Calculated properties

| formula | space group | system | functional | remark | top optical phonon [cm⁻¹] | observed |
|---|---|---|---|---|---|---|
| WMo3SSe7 | P3m1, trigonal | at 3 GPa | rVV10 | without LO-TO splitting | 416 | - |
| Ti4InSiC2 | P-6m2, hexagonal | - | PET-OMat-S (machine-learned potential) | without LO-TO splitting | 626 | - |
| WFeCoSi | F-43m, cubic | in the NbFeCoSi lattice | BEEF-vdW | without LO-TO splitting | 270 | - |
| Sn2TiO4 | P-3m1, trigonal | - | r²SCAN | without LO-TO splitting | 707 | - |
| GeSi7 | Amm2 | - | r²SCAN | without LO-TO splitting | 509 | - |
| Ni2AgCuIn2 | P3m1 | -3% biaxial strain in the (11-20) plane | SevenNet-l3i5 (machine-learned potential) | without LO-TO splitting | 215 | - |
| Cs2Sn2Cl5I | Amm2, orthorhombic | -1% (001) biaxial strain | r²SCAN | without LO-TO splitting | 254 | - |
| Cs2NbF4 | I4/mmm, tetragonal | - | r²SCAN | without LO-TO splitting | 447 | - |
| GaAsS4 | I-4 | at 4.5 GPa | GGA-PBEsol | without LO-TO splitting | 406 | - |
| KLiCdO2 | P3m1, trigonal | - | GGA-PBEsol | without LO-TO splitting | 499 | - |
| MgY2ScO | P4/mmm, tetragonal | - | r²SCAN | without LO-TO splitting | 379 | - |
| fluorite-type strontium chloride | Fm-3m, cubic | - | PET-OMAD-S+D3(BJ) (machine-learned potential) | without LO-TO splitting | 189 | - |
| SrMgCdN2 | I4mm, tetragonal | in the SrMgZnN2 lattice | MACE-MPA-0 (machine-learned potential) | without LO-TO splitting | 781 | - |
| CdHfO3 | R-3 | +2.4% biaxial strain in the (10-10) plane | r²SCAN | without LO-TO splitting | 641 | - |
| Ca2Ag8ZnHg | P-6m2, hexagonal | - | HSE | without LO-TO splitting | 209 | - |
| wurtzite boron phosphide | - | under biaxial strain of +2.25% in the (11-20) plane, other dimensions fixed | PET-OMAD-S (machine-learned potential) | without LO-TO splitting | 765 | unstrained BP (zinc blende, F-43m): highest zone-centre phonon = 794 cm⁻¹ (300 K, Raman scattering) |
| Cr7Ge | Pm-3, cubic | +1% (001) biaxial strain | PET-OMat-S (machine-learned potential) | without LO-TO splitting | 312 | - |
| TaIrRhZn | I-4m2 | +1.5% uniaxial strain along [001], other dimensions held | HSE | without LO-TO splitting | 203 | - |
| VGeAs | I4mm, tetragonal | in the NbGeAs lattice | HSE | doubtful: the run may have ended in a false, metastable or unconverged electronic or spin state; without LO-TO splitting | 230 | - |
| SrMg2Se3 | Immm | - | vdW-DF2 | without LO-TO splitting | 230 | - |
| MnAl5 | P-62m, hexagonal | - | vdW-DF3-opt1 | without LO-TO splitting | 419 | - |
| LaBiFeAlO6 | R3 | - | r²SCAN | not the ground state; without LO-TO splitting | 712 | - |
| chalcopyrite copper gallium sulfide | I-42d, tetragonal | - | HISS+SOC | without LO-TO splitting | 381 | highest zone-centre phonon = 372 cm⁻¹ (chalcopyrite, Raman spectroscopy) |
| aluminum sulfide (Al2S3) | C2/m, monoclinic | under biaxial strain of -3% in the (001) plane, other dimensions fixed | r²SCAN+D3(BJ) | without LO-TO splitting | 577 | - |